Task: estimate the PBE+D3(BJ) result for trigonal Sn4GeS5Se5 [#156] (ε_[11-20] = -2%, uniaxial).
Answer: mean atomic volume 23 A^3/atom

Q: What does r2SCAN give for tetragonal Sr2SnNbO6 [#123]?
A: The mean atomic volume is 13 A^3/atom.

Q: What does PBEsol give for hexagonal La2AlAs3 [#187] (pressurized to 1 GPa)?
A: The DOS within ~0.2 eV of E_F is 0.515 states/eV per atom.

Q: What does vdW-DF-cx give for trigonal Zr2S3Se [#156]?
A: The formation enthalpy is -1.4 eV/atom.

Q: What does PBEsol give for trigonal VBr2 [#164] (remark: not the ground state)?
A: The maximum site-projected spin moment is 2.509 μ_B.

Task: estimate the PET-MAD-S 1.6 (machine-learned potential) result for cubic NaAg3I4 [#215] ((001) biaxial strain, ε = +1.5%).
Answer: ΔE vs. the undeformed cell 0.449 meV atom⁻¹ and average in-plane stress (tensile positive) 0.105 GPa

Task: estimate the PBE result for monoclinic SnSiO4 [#9] (ε_[100] = -1.5%, uniaxial).
Answer: longest Si–X distance (X = first-shell neighbor) 1.639 Å and mean transverse strain ε_trans 0.789 %

Task: estimate the HSE06@PBE result for tetragonal B4SbAs2P [#111].
Answer: calculated electronic band gap 1.5 eV

Q: What does PBE+U give for rhombohedral RbK3EuBr6 [#167]?
A: The unit cell dimension a is 13.31 Å and the unit-cell parameter c is 16.59 Å.

Task: estimate the PBE result for chalcopyrite MgSiP2.
Answer: calculated electronic band gap 1.7 eV
As measured, it has a band gap of 2.34 eV (chalcopyrite, UV-vis-NIR transmittance).

Q: What does TPSS give for tetragonal Cd2CrO4 [#139]?
A: The DOS within ~0.2 eV of E_F is 0.320 states/eV per atom, the DOS spin polarization near E_F is 94.71 % and the maximum site-projected spin moment is 1.860 μ_B.

Task: estimate the PET-MAD-S 1.6 (machine-learned potential) result for InGaAs2 [P3m1].
Answer: formation enthalpy -0.4 eV/atom

Q: What does PET-OMat-S (machine-learned potential) give for a 2D form of SbNbSe4 (strained +0.75% along both in-plane axes)?
A: The ΔE vs. the undeformed cell is 0.965 meV atom⁻¹ and the average in-plane stress (tensile positive) is 0.477 N/m.

Q: What does PBE give for tetragonal Sr2PbSnO6 [#123] (remark: doubtful: it includes the strain energy of another functional's geometry)?
A: The formation enthalpy is -1.8 eV/atom.

Task: estimate the PBE result for rhombohedral SrLi4CTe [#160].
Answer: formation enthalpy -0.2 eV/atom

Q: What does PBE give for C15 NbCr2 [#227]?
A: The DOS within ~0.2 eV of E_F is 1.109 states/eV per atom.